compound; symmetry; system; measured; method; remark; result
NbMo3N4; C2/m; -; -; DFT (PBE); -; density of states within about 0.2 eV of the Fermi level 0.475 states/eV per atom
Tl3AsS3; R3m; -1% biaxial strain in the (11-20) plane; -; DFT (PBEsol); -; lowest optical phonon at the zone centre (negative if imaginary) 22.30 cm⁻¹
TiNi4SiO8; F-43m; +1.6% uniaxial strain along [001]; -; rigid-ion Morse (force field); -; "energy relative to the unstrained cell 1.369 meV/atom; uniaxial stress, positive in tension 2.685 GPa"
PdTeSe; P3m1; +2% biaxial strain in the (11-20) plane, other dimensions held; -; PBE+D3(BJ); -; "mean distance to the nearest neighbour 2.625 Å; shortest distance from Te to its first shell of neighbours 2.666 Å; longest distance from Te to its first shell of neighbours 2.678 Å"
Al7CuNb2Ta; Cm; -; -; DFT (PBE); -; calculated band gap 0.00 eV
La2MnHfO6; P4/mmm; at 6 GPa; -; DFT (PBEsol); -; net moment 0.25 μB per atom
lutetium disilicate; C2/m; -; optical gap = 7.15 eV (10 K, exciton peak in synchrotron VUV luminescence excitation); PBE0@PBE; -; calculated smallest direct gap 7.437 eV
SnSeTe; -; isolated sheet; -; DFT (PBEsol); doubtful; work function 5.08 eV